Simulation summary

We ran rev-vdW-DF2 on Hf3Ti2Se9Te [P3m1] (at 4.5 GPa) and found that its cell volume per atom is 22 Å3/atom.
We ran hybrid DFT (HSE06) on Ni4Co2AuIn3 intermetallic [Pm] (-0.75% biaxial strain in the (001) plane) (remark: doubtful) and found that its cell volume per atom is 16 Å3/atom.
We ran DFT (PBEsol) on K2MoOCl5 [I4mm] (-2% uniaxial strain along [100]) and found that its cell volume per atom is 25 Å3/atom. When unstrained K2MoOCl5 (Pnma) is measured, the volume is 25.21 Å³/atom (diffraction).
When TaCo2 intermetallic [Fd-3m] (-4.5% uniaxial strain along [111]) is calculated with SevenNet-l3i5 (machine-learned potential), the cell volume per atom is 12 Å3/atom. Measurements on unstrained TaCo2 (Fd-3m) find a volume of 12.59 Å³/atom (diffraction).
We ran DFT (PBEsol) on NaCl-type SnSe and found that its cell volume per atom is 26 Å3/atom. In experiments on SnSe (Fm-3m), the volume is 27.27 Å³/atom (diffraction).
We ran PET-OMat-S (machine-learned potential) on indium gallium phosphide (InGaP2) [P3m1] and found that its cell volume per atom is 24 Å3/atom.
When magnesium mercury zinc selenide (Mg3HgZn4Se8) [P3m1] is calculated with DFT (r2SCAN), the cell volume per atom is 25 Å3/atom.
We ran HSE06+D3(BJ) on AsS2 [R-3m] and found that its cell volume per atom is 19 Å3/atom.
When tin lead selenide (Sn4PbSe5) [I4/m] is calculated with DFT (PBEsol), the cell volume per atom is 27 Å3/atom.
When Rh3Co4Ni [Pm] is calculated with DFT (PBEsol), the cell volume per atom is 12 Å3/atom.
When LaNiO3 [Imma] (-3% biaxial strain in the (001) plane) is calculated with SOGGA, the cell volume per atom is 11 Å3/atom. Measurements on unstrained LaNiO3 (R-3c) find a volume of 11.25 Å³/atom (diffraction).
We ran DFT-LDA on CdZn2STe2 [C222] (-2% biaxial strain in the (001) plane) and found that its cell volume per atom is 23 Å3/atom.